InGa2As3 (Imm2), +1.5% uniaxial strain along [001] by PBE → lattice parameter a 4.140 Å, unit-cell edge length b 12.43 Å, c-axis lattice parameter 5.992 Å, ρ_calc 5.158 g cm⁻³, mean nearest-neighbor separation 2.520 Å, minimum first-shell distance around In 2.650 Å
BaSrFeBiO6 (F-43m, no. 216) by PBEsol → lattice parameter a 8.185 Å, ρ_calc 7.096 g cm⁻³, mean nearest-neighbor separation 2.113 Å
NbWO5 (I4mm, no. 107), at 1.5 GPa by PBEsol → lattice parameter a 5.235 Å, c-axis lattice parameter 9.252 Å, ρ_calc 4.672 g cm⁻³, mean nearest-neighbor separation 1.867 Å, minimum first-shell distance around Nb 1.893 Å, maximum first-shell bond length around niobium 1.930 Å
Mg2AsI (R3m, no. 160), -3% uniaxial strain along [11-20] by PBEsol → lattice parameter a 4.442 Å, c-axis lattice parameter 22.24 Å, ρ_calc 3.365 g cm⁻³, mean nearest-neighbor separation 2.600 Å, minimum first-shell distance around I 2.928 Å, maximum first-shell bond length around iodine 3.312 Å
WMoSe2Te2 (P3m1, no. 156), +2.25% biaxial strain in the (0001) plane by rVV10 → lattice parameter a 3.551 Å, c-axis lattice parameter 27.11 Å, ρ_calc 7.772 g cm⁻³, mean nearest-neighbor separation 2.674 Å, minimum first-shell distance around Mo 2.617 Å, maximum first-shell bond length around molybdenum 2.756 Å
ordered Mg0.5Zn0.5O (R3m, no. 160) by PBE → lattice parameter a 3.270 Å, c-axis lattice parameter 15.91 Å, ρ_calc 4.114 g cm⁻³, mean nearest-neighbor separation 1.991 Å, minimum first-shell distance around O 1.985 Å, maximum first-shell bond length around oxygen 2.012 Å
TaReTe4 (P-3m1), at 6 GPa by rev-vdW-DF2 → lattice parameter a 3.549 Å, c-axis lattice parameter 25.80 Å, ρ_calc 10.36 g cm⁻³, mean nearest-neighbor separation 2.720 Å, mean bond length between the Te site and its 3 nearest neighbours 2.721 Å
SnGeSi (P3m1, no. 156), +1.2% uniaxial strain along [0001] by r²SCAN → lattice parameter a 4.163 Å, c-axis lattice parameter 10.37 Å, ρ_calc 4.683 g cm⁻³, mean nearest-neighbor separation 2.536 Å, minimum first-shell distance around Ge 2.475 Å, maximum first-shell bond length around germanium 2.596 Å
aluminum monophosphide (P63/mmc, no. 194), at 3 GPa by rev-vdW-DF2 → lattice parameter a 3.918 Å, c-axis lattice parameter 6.448 Å, ρ_calc 2.245 g cm⁻³, mean nearest-neighbor separation 2.262 Å, mean bond length between the Al site and its 3 nearest neighbours 2.262 Å [experiment: AlP (F-43m) at ambient pressure: density 2.42 g/cm³]
InAlPAs (R3m, no. 160) by PBE → lattice parameter a 4.118 Å, c-axis lattice parameter 20.34 Å, ρ_calc 4.131 g cm⁻³, mean nearest-neighbor separation 2.498 Å
CuZr (Cm, no. 8) by PBE → lattice parameter a 6.526 Å, unit-cell edge length b 8.285 Å, c-axis lattice parameter 5.369 Å, ρ_calc 7.308 g cm⁻³, mean nearest-neighbor separation 2.654 Å, ∠(a, c) of the conventional cell 104.3 deg [experiment: CuZr (amorphous): density 7.3 g/cm³ (metallic glass)]
diniobium pentoxide (Pmm2, no. 25), +1.6% biaxial strain in the (010) plane by PBEsol → lattice parameter a 3.869 Å, unit-cell edge length b 7.242 Å, c-axis lattice parameter 6.283 Å, ρ_calc 5.015 g cm⁻³, mean nearest-neighbor separation 1.927 Å, minimum first-shell distance around O 1.886 Å [experiment: unstrained Nb2O5 (monoclinic): density 4.6 g/cm³]
TiSiC2 (P63mc, no. 186), -3% biaxial strain in the (0001) plane by PBEsol → lattice parameter a 3.125 Å, c-axis lattice parameter 10.58 Å, ρ_calc 3.710 g cm⁻³, mean nearest-neighbor separation 1.901 Å, minimum first-shell distance around Ti 1.954 Å, maximum first-shell bond length around titanium 2.102 Å
SrPtAs (P63/mmc, no. 194), -1.2% uniaxial strain along [1-100] by PBE → lattice parameter a 4.264 Å, c-axis lattice parameter 9.123 Å, ρ_calc 8.194 g cm⁻³, mean nearest-neighbor separation 2.757 Å, minimum first-shell distance around As 2.467 Å, maximum first-shell bond length around arsenic 2.476 Å [experiment: unstrained SrPtAs (P63/mmc): a = 4.244, c = 8.989 Å (powder X-ray diffraction)]
InAlPSb (Pmm2, no. 25), -1.5% biaxial strain in the (010) plane by r²SCAN → lattice parameter a 4.149 Å, unit-cell edge length b 4.329 Å, c-axis lattice parameter 5.949 Å, ρ_calc 4.577 g cm⁻³, mean nearest-neighbor separation 2.512 Å, minimum first-shell distance around In 2.585 Å
LaCoAs (P63/mmc) by PBE → lattice parameter a 4.116 Å, c-axis lattice parameter 16.86 Å
InGaAl2O6 (R3, no. 146), +0.8% uniaxial strain along [0001] by PBE → lattice parameter a 5.046 Å, c-axis lattice parameter 13.85 Å, ρ_calc 5.458 g cm⁻³, mean nearest-neighbor separation 1.931 Å, minimum first-shell distance around Ga 1.952 Å, maximum first-shell bond length around gallium 2.186 Å
PtPdNi2Si4 (Pm, no. 6), +0.75% uniaxial strain along [010] by PBE → lattice parameter a 5.405 Å, unit-cell edge length b 3.489 Å, c-axis lattice parameter 5.864 Å, ρ_calc 7.978 g cm⁻³, mean nearest-neighbor separation 2.363 Å, minimum first-shell distance around Pd 2.357 Å
HoCoCd2Ga3 (P-4m2, no. 115), +1.5% biaxial strain in the (001) plane by PBE → lattice parameter a 4.429 Å, c-axis lattice parameter 7.075 Å, ρ_calc 7.872 g cm⁻³, mean nearest-neighbor separation 2.733 Å, minimum first-shell distance around Cd 2.629 Å, maximum first-shell bond length around cadmium 3.133 Å
Ba2BiTaO6 (R-3, no. 148), +2% biaxial strain in the (0001) plane by PBEsol → lattice parameter a 6.210 Å, c-axis lattice parameter 14.39 Å, ρ_calc 7.886 g cm⁻³, mean nearest-neighbor separation 2.194 Å, maximum first-shell bond length around barium 3.116 Å, strain along the (0001) plane normal -1.784 %
MgMn2Se3 (Cmcm, no. 63), +3% biaxial strain in the (001) plane by PBE → lattice parameter a 3.936 Å, unit-cell edge length b 20.48 Å, c-axis lattice parameter 6.172 Å, ρ_calc 4.956 g cm⁻³, mean nearest-neighbor separation 2.733 Å, minimum first-shell distance around Se 2.719 Å
cubic double perovskite barium yttrium niobate by PBE → lattice parameter a 8.516 Å, ρ_calc 5.942 g cm⁻³, mean nearest-neighbor separation 2.234 Å [experiment: a = 8.434 Å (295 K, powder XRD), density 6.11 g/cm³]
In2ZrN2S2 (P-6m2, no. 187) by PBE → lattice parameter a 3.586 Å, c-axis lattice parameter 11.44 Å, ρ_calc 5.382 g cm⁻³, mean nearest-neighbor separation 2.427 Å
WMoS3Se (P3m1, no. 156), -1.6% biaxial strain in the (0001) plane by PBE+D3(BJ) → lattice parameter a 3.131 Å, c-axis lattice parameter 12.32 Å, ρ_calc 7.220 g cm⁻³, mean nearest-neighbor separation 2.416 Å, minimum first-shell distance around Se 2.520 Å, maximum first-shell bond length around selenium 2.520 Å
MgGeN2 (P3m1), -2% biaxial strain in the (0001) plane by PBEsol → lattice parameter a 3.145 Å, c-axis lattice parameter 5.420 Å, ρ_calc 4.469 g cm⁻³, mean nearest-neighbor separation 1.860 Å, minimum first-shell distance around Ge 1.752 Å, maximum first-shell bond length around germanium 1.971 Å [experiment: unstrained MgGeN2 (Pna21): density 4.41 g/cm³ (X-ray density, X-ray powder diffraction)]
Mo3ReS8 (Imm2), +1% biaxial strain in the (010) plane by PBE+D3(BJ) → lattice parameter a 3.165 Å, unit-cell edge length b 23.98 Å, c-axis lattice parameter 5.508 Å, ρ_calc 5.802 g cm⁻³, mean nearest-neighbor separation 2.396 Å, minimum first-shell distance around Mo 2.400 Å
tungsten dioxydifluoride (Pmc21, no. 26), +1% biaxial strain in the (100) plane by rev-vdW-DF2 → lattice parameter a 6.505 Å, unit-cell edge length b 3.925 Å, c-axis lattice parameter 7.780 Å, ρ_calc 4.244 g cm⁻³, mean nearest-neighbor separation 1.818 Å, minimum first-shell distance around W 1.779 Å
NaMoSO (R3m, no. 160) by r²SCAN → lattice parameter a 3.101 Å, c-axis lattice parameter 19.65 Å, ρ_calc 5.085 g cm⁻³, mean nearest-neighbor separation 2.280 Å, minimum first-shell distance around Mo 2.230 Å, maximum first-shell bond length around molybdenum 2.380 Å
Si2CGe (Cm), +2.4% uniaxial strain along [100] by PBEsol → lattice parameter a 18.89 Å, unit-cell edge length b 3.387 Å, c-axis lattice parameter 6.011 Å, ρ_calc 3.881 g cm⁻³, mean nearest-neighbor separation 2.022 Å, minimum first-shell distance around Ge 2.271 Å
copper indium oxide (P4mm, no. 99), at 8 GPa by PBE → lattice parameter a 3.926 Å, c-axis lattice parameter 2.991 Å, ρ_calc 7.580 g cm⁻³, mean nearest-neighbor separation 2.087 Å, minimum first-shell distance around O 1.963 Å, maximum first-shell bond length around oxygen 2.461 Å
SrSc2PbO6 (P4/mmm, no. 123), at 3 GPa by PBEsol → lattice parameter a 4.055 Å, c-axis lattice parameter 8.134 Å, ρ_calc 5.968 g cm⁻³, mean nearest-neighbor separation 2.192 Å, minimum first-shell distance around Pb 2.867 Å, maximum first-shell bond length around lead 2.936 Å
In2PN (P3m1, no. 156), at 1 GPa by PBE → lattice parameter a 3.855 Å, c-axis lattice parameter 6.416 Å, ρ_calc 5.523 g cm⁻³, mean nearest-neighbor separation 2.284 Å, minimum first-shell distance around P 2.474 Å, maximum first-shell bond length around phosphorus 2.568 Å